Simulation summary

[GFN1-xTB (tight binding)] GeSi4C5 [I-4m2, tetragonal]: elastic stiffness coefficient c33 = 319.5 GPa, elastic stiffness coefficient c44 = 167.4 GPa, Hill-averaged Poisson ratio = 0.226, empirically estimated Vickers hardness = 19.89 GPa, longitudinal acoustic velocity (polycrystalline average) = 10.24 km s⁻¹, transverse wave speed cT in a polycrystalline solid = 6.091 km s⁻¹
[GGA-PBE] CdGa2O4 [R3m, rhombohedral], [1-100]–[0001] shear strain: +1.5% (remark: doubtful): hole effective mass (harmonic mean over directions) = 2.259 m_e
[PBE+D3(BJ)] As4S3Te3 [R3m, rhombohedral]: volumetric mass density = 5.577 g cm⁻³, average nearest-neighbor distance = 2.690 Å, cell parameter a = 3.820 Å, unit cell dimension c = 55.06 Å, average distance from the As site to its 6 nearest neighbors = 2.709 Å
[GGA-PBEsol] InGa5P3As3 [P3m1, trigonal]: effective mass of electrons = 0.03 m_e
[EAM (force field)] mu-Ta7Fe6, +1.6% equibiaxial strain in (0001): strain-induced change in total energy = 7.319 meV per atom, average in-plane normal stress (+ tensile, − compressive) = 4.968 GPa
[GGA-PBE] Ti3NbFe2B [Fd-3m, cubic]: enthalpy of formation = -0.18 eV per atom
[LDA] HfPI [P3m1, trigonal]: wavenumber of the lowest-lying optical phonon at the Brillouin zone centre (negative if imaginary) = 84.82 cm⁻¹
[PW91] zinc blende AlSb: V/N = 30.5 Å3/atom; vs experimental value: volume 28.86 Å³/atom (diffraction)
[PET-OMat-S (machine-learned potential)] InVCGe [R3m]: bulk modulus = 71 GPa
[GGA-PBEsol] CsCdSb [P4/nmm, tetragonal]: V/N = 35.4 Å3/atom
[LDA] Na2SeO3 [P321], +2.25% biaxial strain in the (0001) plane, other dimensions held: effective mass of electrons = 1.14 m_e
[r²SCAN] LaMnGa2 [P4/mmm, tetragonal], +2.4% equibiaxial strain in (001): D(E) averaged from about 0.2 eV below to about 0.2 eV above EF = 0.509 states/eV per atom, mean magnitude of the group velocity on the Fermi surface = 4.201 10⁵ m/s, spin polarisation near the Fermi level = -19.17 %, maximum atom-resolved spin moment = 3.790 μ_B
[r2SCAN+rVV10] CuBiBr2I2 [P2/m, monoclinic], at 4.5 GPa: effective mass of electrons = 0.39 m_e
[GGA-PBEsol] InHF2 [P4/mmm, tetragonal], -0.8% equibiaxial strain in (001): V/N = 16.0 Å3/atom
[GGA-PBE] monoclinic ZrO2 [P2_1/c, monoclinic]: average distance from the Zr site to its 7 nearest neighbors = 2.175 Å
[PET-OMat-S (machine-learned potential)] Pb7S4Se3 [R-3m, rhombohedral]: elastic stiffness coefficient c44 = 38.59 GPa
[RPBE] Co4SiGe [P-6m2, hexagonal]: enthalpy of formation = -0.16 eV per atom
[GGA-PBEsol] Sr2Ca2As2O [Cmm2], +2% biaxial strain in the (100) plane, other dimensions held: hole effective mass (harmonic mean over directions) = 0.335 m_e, strain-induced change in total energy = 7.366 meV per atom, average in-plane normal stress (+ tensile, − compressive) = 2.374 GPa
[vdW-DF-cx] LiAg [R-3m, rhombohedral]: D(E) averaged from about 0.2 eV below to about 0.2 eV above EF = 0.322 states/eV per atom, mean magnitude of the group velocity on the Fermi surface = 10.35 10⁵ m/s
[LDA (VWN)] GeSb2Se4, freestanding sheet, in-plane εxx = εyy = +3.6%: calculated energy band gap = 0.00 eV
[MS2] TiReSe4 [P-6m2, hexagonal], at 2 GPa: magnetic moment = 0.04 μ_B/atom
[r²SCAN] L12 PtNi3: D(E) averaged from about 0.2 eV below to about 0.2 eV above EF = 1.178 states/eV per atom, spin polarisation near the Fermi level = -77.99 %, maximum atom-resolved spin moment = 0.905 μ_B
[GGA-PBEsol] GaAl3N4 [Cm, monoclinic]: calculated energy band gap = 3.33 eV; vs experimental value: GaAl3N4 (alloy, P63mc): band gap 5.2 eV (film, doped, 295 K, photoluminescence)
[GGA-PBEsol] monoclinic Ga2O3, -0.75% equibiaxial strain in (010): calculated energy band gap = 2.29 eV; vs experimental value: unstrained Ga2O3 (beta, monoclinic, C2/m): band gap 4.6 eV (powder, 300 K, diffuse reflectance)
[RPBE] HfSn3C4 [P-43m, cubic] (remark: doubtful: it includes the strain energy of another functional's geometry): enthalpy of formation = 0.51 eV per atom
[PET-OMat-S (machine-learned potential)] RuSe2 [Pnnm]: wavenumber of the lowest-lying optical phonon at the Brillouin zone centre (negative if imaginary) = 125.6 cm⁻¹
[GGA-PBEsol] delta-NbNi3, -0.75% equibiaxial strain in (001): calculated energy band gap = 0.00 eV
[HSE03] α′-NaV2O5: maximum atom-resolved spin moment = 0.415 μ_B
[PBE+D3(BJ)] V2Se3Te [P3m1, trigonal]: product of resistivity and electron mean free path in the ab plane = 15.13 10⁻¹⁶ Ω m²
[GGA-PBEsol] Ru3Ir2Co [C2/m, monoclinic], +0.5% equibiaxial strain in (100): D(E) averaged from about 0.2 eV below to about 0.2 eV above EF = 1.054 states/eV per atom, spin polarisation near the Fermi level = -0.88 %, maximum atom-resolved spin moment = 0.637 μ_B, strain-induced change in total energy = 1.386 meV per atom, average in-plane normal stress (+ tensile, − compressive) = 3.472 GPa
[GGA-PBEsol] RuPd2NiSi4 [Pm], +1.2% uniaxial strain along [100]: V/N = 13.5 Å3/atom
[PBEsol0] MgZn4O5 [R3m], +1% biaxial strain in the (0001) plane, other dimensions held: calculated energy band gap = 3.27 eV; vs experimental value: Mg0.2Zn0.8O (wurtzite, P63mc): band gap 3.58 eV (film, 300 K, UV-Vis transmittance and reflectance)